Computed values

Task: estimate the GGA-PBE result for Mo2SbS2 in P2_1/m, monoclinic.
Answer: volume 19.3 Å³/atom
As measured, Mo2SbS2 (P21/m) has a volume of 18.68 Å³/atom (diffraction).

Q: What does DFT-LDA give for GeTiO3 in Amm2, orthorhombic?
A: The volume is 11.6 Å³/atom.

Task: estimate the GGA-PBE result for Pb2GeSi5 in Cmm2 (+0.8% uniaxial strain along [001]).
Answer: volume 25.5 Å³/atom

Task: estimate the MACE-MPA-0 (machine-learned potential) result for Ga4P3Sb in Amm2, orthorhombic.
Answer: volume 22.9 Å³/atom

Q: What does SevenNet-l3i5 (machine-learned potential) give for PtAg3 in Pm-3m, cubic (+1.5% biaxial strain in the (001) plane)?
A: The volume is 17.4 Å³/atom.

Task: estimate the GGA-PBE result for GaBiO4 in P3_121, trigonal.
Answer: volume 16.9 Å³/atom

Task: estimate the GGA-PBEsol result for MgZnO2 in Pmn2_1, orthorhombic.
Answer: volume 12.3 Å³/atom

Task: estimate the GGA-PBE result for InGa2PBi2 in I-4m2, tetragonal.
Answer: volume 31.4 Å³/atom

Q: What does GGA-PBE give for PdRuGeSi in Pmn2_1, orthorhombic?
A: The volume is 14.9 Å³/atom.

Q: What does GGA-PBEsol give for inverse spinel Fe3O4 (at 6 GPa)?
A: The volume is 9.8 Å³/atom.
As measured, Fe3O4 (Fd-3m) at ambient pressure has a volume of 10.53 Å³/atom (8 K, diffraction).

Q: What does SCAN give for wurtzite GaN in P63mc?
A: The volume is 11.7 Å³/atom.
Experimentally, it has a volume of 11.52 Å³/atom (diffraction).

Q: What does MACE-MPA-0 (machine-learned potential) give for Sr2HfSnO6 in P4/m, tetragonal?
A: The volume is 13.8 Å³/atom.

Task: estimate the GFN1-xTB (tight binding) result for AgCuBr2 in P3m1.
Answer: volume 27.7 Å³/atom

Task: estimate the optB88-vdW result for B1 NaBr.
Answer: volume 26.6 Å³/atom
Experimentally, it has a volume of 26.65 Å³/atom (305 K, diffraction).

Task: estimate the GGA-PBEsol result for Cd4SnSiO8 in I-4, tetragonal.
Answer: volume 14.6 Å³/atom

Q: What does MEAM (force field) give for PtCu in P3m1 (+0.75% biaxial strain in the (0001) plane)?
A: The volume is 13.8 Å³/atom.

Q: What does TPSS give for RbZn4As3 in P4/mmm?
A: The volume is 22.0 Å³/atom.
Experimentally, RbZn4As3 (P4/mmm) has a volume of 22.52 Å³/atom (200 K, diffraction).

Q: What does PBE+D3(BJ) give for Cu2Ga2SSe3 in P3m1, trigonal?
A: The volume is 20.5 Å³/atom.

Q: What does PET-OMAD-S (machine-learned potential) give for Hf8Mo4CN3 in P-3m1, trigonal?
A: The volume is 15.2 Å³/atom.

Task: estimate the DFT-LDA result for Ti2SiGe in P-6m2 (-2.4% biaxial strain in the (0001) plane).
Answer: volume 16.2 Å³/atom

Q: What does GGA-PBEsol give for Sc4IrCuZn2 in R-3m, rhombohedral?
A: The volume is 17.1 Å³/atom.

Q: What does MS2 give for CeMg in Pm-3m, cubic?
A: The volume is 26.8 Å³/atom.
In experiments on it, the volume is 29.61 Å³/atom (diffraction).

Task: estimate the GGA-PBEsol result for ZrGeO4 in P4/nbm, tetragonal.
Answer: volume 10.3 Å³/atom
Experimentally, ZrGeO4 (I41/a) has a volume of 10.41 Å³/atom (diffraction).

Task: estimate the GGA-PBEsol result for Hg4SnSe5 in I4/mmm, tetragonal.
Answer: volume 23.5 Å³/atom

Q: What does DFT-LDA give for rock-salt InN in Fm-3m?
A: The volume is 12.2 Å³/atom.
When InN (P63mc) is measured, the volume is 15.39 Å³/atom (diffraction).

Task: estimate the PET-OMat-S (machine-learned potential) result for CsRbCd2F6 in Fm-3m, cubic (+1% uniaxial strain along [111]).
Answer: volume 18.7 Å³/atom

Task: estimate the GGA-PBE result for L12 NbCo3.
Answer: volume 12.0 Å³/atom

Q: What does PBE+D3(BJ) give for Bi5SbSe4Te5 in Cm (+1.2% biaxial strain in the (001) plane)?
A: The volume is 31.2 Å³/atom.

Task: estimate the GGA-PBEsol result for WNbCo4 in F-43m, cubic.
Answer: volume 11.9 Å³/atom

Task: estimate the MACE-MPA-0 (machine-learned potential) result for In3PAs2 in Imm2.
Answer: volume 28.5 Å³/atom

Task: estimate the GGA-PBEsol result for elpasolite Cs2NaBiF6 in Fm-3m, cubic.
Answer: volume 19.1 Å³/atom
Measurements on it find a volume of 19.40 Å³/atom (diffraction).

Q: What does GGA-PBEsol give for LaCu2In in Fm-3m (-1.5% uniaxial strain along [111])?
A: The volume is 19.4 Å³/atom.
In the lab, unstrained LaCu2In (Fm-3m) shows a volume of 20.04 Å³/atom (diffraction).